DFT results

At the B3LYP level, FePb4S14Sb6 [P21/c] (remark: it relaxed far from the starting structure) shows a calculated E_gap of 2.56 eV.
According to r2SCAN-L, CdGe2Na2S6 [Cc] has a calculated E_gap of 2.53 eV.
At the QSGW with the vertex level, wurtzite BeO (at the r²SCAN equilibrium geometry) shows a calculated E_gap of 11.61 eV. In experiments on BeO (P63mc), the band gap is 10.6 eV (wurtzite).
At the hybrid DFT (HSE06) level, orthorhombic BiO4Ta shows a calculated E_gap of 4.51 eV. Experimentally, BiO4Ta (P-1) has a band gap of 2.77 eV (powder, UV-visible diffuse reflectance).